First-principles data

tetragonal RbLiWO4 (I-4), (100) facet, 14.4 Å slab | HSE06 hybrid DFT | VBM depth below vacuum 7.84 eV
L12 CrPt3, (111) facet, 8.9 Å slab | GGA-PBEsol | surface energy γ 2.11 J m-2
tetragonal Co4PdAl5 (P4/mmm), (101) facet, 8.3 Å slab | r2SCAN meta-GGA | net spin moment 0.34 μB per atom
Cu2Sb-type MnAlGe (P4/nmm), Ga_Al, 1-in-8 replacement | mBEEF | average DOS within approximately ±0.4 eV of the Fermi level 0.343 states/eV per atom | electron spin polarization in an energy window around EF 31.23 % | net spin magnetisation per cell 18.67 μ_B | maximum spin magnetic moment on a single atom 2.545 μ_B
Sc3PdNi2 (P4/mmm) | PET-OMat-S (machine-learned potential) | wavenumber of the lowest-lying optical phonon at the Brillouin zone centre (negative if imaginary) 80.70 cm^-1
tetragonal Y2PdGa7 (P4mm), neutral V_Ga (site 5 of 5), 30-atom supercell, elemental reference states | PET-MAD-S 1.6 (machine-learned potential) | defect formation energy 0.14 eV
rhombohedral LaFeO3 (R-3c) | GGA-PBEsol | average DOS within approximately ±0.2 eV of the Fermi level 0.535 states/eV per atom | electron spin polarization in an energy window around EF -62.51 % | maximum spin magnetic moment on a single atom 2.499 μ_B; vs observed: LaFeO3 (Pnma): ordered moment 4.65 μB (for Fe, 43 K, neutron powder diffraction)
monoclinic AuSi15C16 (Cm) | AM05 (remark: doubtful: the moment doesn't fit the electron count, so bands are partly filled on this k-mesh) | computed largest gap near EF 1.525 eV | computed energy separation between the highest filled and lowest empty states 0.000 eV
monoclinic BeHg2Te3 (Cm), Ag_Hg, 1-in-12 replacement | r2SCAN meta-GGA | a 7.633 Å | b lattice parameter 13.13 Å | cell length c 7.219 Å | doped-site bond distance d_avg, averaged over the 4 nearest neighbours 2.773 Å | per-atom volume change ΔV/V0 -0.809 %
Ti5Se4 (I4/m), P substituting for Se, 1 in 12 | HSE06 hybrid DFT | average DOS within approximately ±0.4 eV of the Fermi level 0.556 states/eV per atom
Zr2VTe4 (C2/m) | r2SCAN meta-GGA | E_form -0.95 eV atom⁻¹
orthorhombic CsAu2As (Cmcm) | N12 | average volume per atom 34.0 Å³ per atom
orthorhombic CaGeO3 perovskite | HLE17 | computed largest gap near EF 2.451 eV | computed energy separation between the highest filled and lowest empty states 2.451 eV
trigonal V2PdAgS4 (P-3m1) | GGA-PBEsol | C33 404.3 GPa | C44 23.23 GPa | isotropic Poisson ratio (VRH) 0.313 | longitudinal wave speed cL in a polycrystal 5.597 km s⁻¹ | shear sound speed (polycrystalline) 2.918 km s⁻¹ | θD^el 387.7 K
AsP, Zn_As in a sheet, 1-in-16 replacement | GGA-PBEsol (remark: doubtful: a missing or small moment may come from starting with too little spin, or none) | work function φ 5.37 eV
tetragonal BaCoSi (P4/nmm) | HSE03 | net spin moment 0.08 μB per atom